Computed values

[r²SCAN+rVV10] CsH (Pm-3m): atomic volume = 26.6 Å3/atom [observed: CsH (Fm-3m): volume 32.40 Å³/atom (diffraction)]
[r²SCAN+rVV10] ThIr2H2 (P6/mmm): atomic volume = 13.1 Å3/atom
[r²SCAN+rVV10] monoclinic BaO7P2Sr (No. 4): atomic volume = 15.3 Å3/atom
[r2SCAN meta-GGA] rhombohedral N2ThY (No. 166): atomic volume = 16.0 Å3/atom
[r²SCAN+rVV10] monoclinic Br5InSTi (No. 10): atomic volume = 28.9 Å3/atom
[r2SCAN meta-GGA] CaScSi (Pnma): atomic volume = 24.0 Å3/atom
[r2SCAN meta-GGA] orthorhombic CdGeS4Sr (No. 40): atomic volume = 24.8 Å3/atom
[r2SCAN meta-GGA] B20 rhenium monosilicide: atomic volume = 13.6 Å3/atom [observed: volume 13.61 Å³/atom (diffraction)]
[r2SCAN meta-GGA] hexagonal In2PbPt2 (No. 194): atomic volume = 22.1 Å3/atom
[r2SCAN meta-GGA] trigonal Ca2Sb2Sr (No. 164): atomic volume = 36.5 Å3/atom
[r2SCAN meta-GGA] Sr3H2(BH4)2F2 (P21/c): atomic volume = 11.0 Å3/atom
[r²SCAN+rVV10] rhombohedral BCl2NSr (No. 160): atomic volume = 21.5 Å3/atom
[r²SCAN+rVV10] rhombohedral ordered In0.5Al0.5F3 (No. 148): atomic volume = 11.9 Å3/atom
[r²SCAN+D4] triclinic Cl2Mo2O5 (No. 2): atomic volume = 17.2 Å3/atom
[vdW-DF3-opt2] monoclinic BiCl6Tl (No. 5): atomic volume = 29.3 Å3/atom
[r²SCAN+rVV10] LaRhGe (Pmmn): atomic volume = 21.7 Å3/atom
[r2SCAN meta-GGA] rhombohedral Ge2Ru5TiV2 (No. 160): atomic volume = 13.6 Å3/atom
[r²SCAN+rVV10] triclinic uranyl molybdate (No. 2): atomic volume = 14.4 Å3/atom [observed: UMoO6 (P21/c): volume 16.21 Å³/atom (diffraction)]
[r2SCAN meta-GGA] tetragonal O4Se2Th3 (No. 139): atomic volume = 17.7 Å3/atom
[r2SCAN meta-GGA] tetragonal Ba2Cl2O4Zn3 (No. 139): atomic volume = 19.4 Å3/atom
[r2SCAN meta-GGA] orthorhombic B4Ir5Sr2 (No. 69): atomic volume = 14.4 Å3/atom
[r2SCAN meta-GGA] Li2BaCaH6 (P4/mmm): atomic volume = 11.2 Å3/atom
[vdW-DF3-opt2] hexagonal ArAs4HgO6 (No. 191): atomic volume = 23.5 Å3/atom
[r2SCAN meta-GGA] orthorhombic Br2Li5N (No. 71): atomic volume = 17.2 Å3/atom